Computed values

| Compound | Space group | System | Method | Remark | Calculated direct band gap [eV] | experiment |
|---|---|---|---|---|---|---|
| MgSiO₃ | C2/m, monoclinic | (100) face, 15.5 Å slab | DFT-PBEsol | - | 3.337 | bulk MgSiO3 (enstatite, Pbca): band gap = 8.8 eV (300 K, normal-incidence specular reflectance) |
| columbite-type SnO₂ | - | (001) face, 10.5 Å slab | rSCAN | - | 1.090 | SnO2 (Pbcn): band gap = 3.74 eV (film, optical transmission) |
| Ga₂AsSb | Pmc2₁, orthorhombic | (010) face, 21.9 Å slab | DFT-PBE | doubtful: the gap is so narrow that the bands may be crossed or inverted | 0.039 | bulk GaAs0.5Sb0.5 (alloy, F-43m): band gap = 0.81 eV |
| trigonal LiNbO₃ | - | (11-20) face, 5.1 Å slab | GLLB-SC | - | 6.054 | bulk LiNbO3 (R3c): smallest direct gap = 4.12 eV (optical absorption) |
| CdZnSSe | R3m, rhombohedral | - | hybrid DFT (HSE06) | - | 2.294 | Cd0.5Zn0.5S0.5Se0.5 (wurtzite, P63mc): band gap = 2.43 eV (film, 300 K, optical transmission) |
| BP | P-6m2 | - | LDA (VWN) | - | 0.716 | BP (F-43m): smallest direct gap = 4.25 eV (film, photo- and electroreflectance) |
| PbCdSeTe | R3m | (11-20) surface, 8.5 Å film | DFT (LDA) | - | 1.433 | - |
| InSe (indium selenide) | Pnnm, orthorhombic | - | DFT (LDA) | - | 0.961 | InSe (layered): smallest direct gap = 1.42 eV (optical) |
| NaC (sodium carbide) | I4₁/acd, tetragonal | (110) face, 7.2 Å slab | PBE+D4 | - | 3.351 | - |
| SiH | P-3m1 | sheet, 2 layers | HSE06@PBE | - | 3.027 | - |
| stishovite (SiO₂) | - | (001) face, 12.1 Å slab | DFT (LDA) | - | 2.600 | bulk SiO2 (P42/mnm): optical gap = 8.75 eV (single crystal, 290 K, optical absorption threshold) |
| Mg₅ZnO₆ (magnesium zinc oxide) | C2/m, monoclinic | - | DFT (LDA) | - | 3.361 | - |